DFT results

Experimentally, SiS2 (Ibam) has a formation enthalpy of -250 kJ/mol (298 K, thermochemical tables).
Q: What does rev-vdW-DF2 give for SiS2 in Pna21?
A: The formation energy is -0.72 eV per atom.

Q: What does SevenNet-l3i5 (machine-learned potential) give for tetragonal La$_{10}$CuAu intermetallic in I4/mmm (remark: doubtful: it relaxed to a cell whose proportions differ from the given one's by over 8%)?
A: The formation energy is -0.18 eV per atom.

Q: What does HSE give for rhombohedral magnesium chromium fluoride (MgCrF$_6$) in R$\bar{3}$?
A: The formation energy is -3.03 eV per atom.

Q: What does r2SCAN+D3(BJ)-ATM give for orthorhombic titanium hafnium nitride (Ti$_2$HfN$_3$) in Immm?
A: The formation energy is -1.96 eV per atom.

Q: What does optB88-vdW give for YPt2Al in R-3m?
A: The formation energy is -1.18 eV per atom.

Task: estimate the HSE result for tetragonal NaAgZnSiTe$_4$ in I$\bar{4}$.
Answer: formation energy -0.45 eV per atom

Q: What does PET-OMAD-S (machine-learned potential) give for tetragonal Al$_6$As$_5$Sb in P$\bar{4}$m2?
A: The formation energy is -0.37 eV per atom.

Q: What does HSE give for cubic W$_3$Mn intermetallic in Fm$\bar{3}$m?
A: The formation energy is 0.32 eV per atom.

Q: What does HSE give for tetragonal BaGeF$_4$ in P4/mmm (remark: doubtful: it includes the strain energy of another functional's geometry)?
A: The formation energy is -2.91 eV per atom.

When AgGaSe2 (I-42d) is measured, the formation enthalpy is -239.4 kJ/mol (298 K, EMF).
Q: What does WC give for AgGaSe2 in P-4m2 (remark: doubtful: it includes the strain energy of another functional's geometry)?
A: The formation energy is -0.37 eV per atom.

Task: estimate the HSE result for cubic ScCuZnAl intermetallic in F$\bar{4}$3m.
Answer: formation energy -0.40 eV per atom

Task: estimate the WC result for tetragonal Al$_2$CO in I$\bar{4}$2d (remark: doubtful: it includes the strain energy of another functional's geometry).
Answer: formation energy -1.26 eV per atom

Q: What does RPA@r2SCAN give for tetragonal AuAg$_2$In intermetallic in I$\bar{4}$m2?
A: The formation energy is -0.11 eV per atom.

Q: What does r²SCAN give for tetragonal TaWMo$_3$ intermetallic in I4mm?
A: The formation energy is -0.12 eV per atom.

Q: What does GGA-PBEsol give for rhombohedral barium strontium telluride (BaSrTe$_2$) in R$\bar{3}$m?
A: The formation energy is -1.76 eV per atom.

Q: What does GGA-PBEsol give for Ga5Al3Sb7As in Pm?
A: The formation energy is -0.13 eV per atom.

Q: What does r²SCAN give for trigonal SrCuO$_6$I in P312?
A: The formation energy is -1.21 eV per atom.

Task: estimate the optB88-vdW result for tetragonal gold zinc tin telluride (Au$_2$ZnSnTe$_4$) in I$\bar{4}$2m (remark: doubtful: it includes the strain energy of another functional's geometry).
Answer: formation energy -0.12 eV per atom

Q: What does DFT-LDA give for cubic NaKInGaF$_6$ in F$\bar{4}$3m?
A: The formation energy is -2.75 eV per atom.

Task: estimate the SevenNet-l3i5 (machine-learned potential) result for orthorhombic ZrGeO$_4$ in Cmmm.
Answer: formation energy -2.38 eV per atom

Q: What does HSE give for tetragonal Ti$_5$W intermetallic in P4/mmm?
A: The formation energy is 0.15 eV per atom.

Q: What does DFT-LDA give for cubic Ba$_2$ZnIn intermetallic in Fm$\bar{3}$m?
A: The formation energy is -0.28 eV per atom.

Task: estimate the GGA-PBEsol result for Rh3Cu in P4/mmm.
Answer: formation energy 0.04 eV per atom

Q: What does MACE-MPA-0 (machine-learned potential) give for monoclinic lanthanum lutetium bismuth oxide (LaLu$_5$Bi$_2$O$_6$) in Cm (remark: doubtful: it relaxed to a cell whose proportions differ from the given one's by over 8%)?
A: The formation energy is -2.90 eV per atom.

Q: What does RPA@r2SCAN give for orthorhombic calcium zinc oxide (CaZn$_2$O$_3$) in Immm?
A: The formation energy is -2.11 eV per atom.

Task: estimate the WC result for rhombohedral Pb$_7$STe$_6$ in R$\bar{3}$m (remark: doubtful: it includes the strain energy of another functional's geometry).
Answer: formation energy -0.43 eV per atom

Q: What does r2SCAN+rVV10 give for rhombohedral ScFBrI in R3m (remark: doubtful: it includes the strain energy of another functional's geometry)?
A: The formation energy is -2.60 eV per atom.

Q: What does PET-MAD-S 1.6 (machine-learned potential) give for SrCuPF in P4/nmm?
A: The formation energy is -1.99 eV per atom.

Q: What does SevenNet-l3i5 (machine-learned potential) give for orthorhombic Sc$_5$P$_4$As in Immm?
A: The formation energy is -1.48 eV per atom.

Q: What does PET-OMAD-S (machine-learned potential) give for LaSi2Ge3 in Imm2?
A: The formation energy is -0.30 eV per atom.

Q: What does GGA-PBEsol give for Na2InAlSe4 in I-4?
A: The formation energy is -0.89 eV per atom.

Q: What does GGA-PBEsol give for tetragonal potassium bismuth zirconium oxide (KBiZr$_2$O$_6$) in P4mm?
A: The formation energy is -2.64 eV per atom.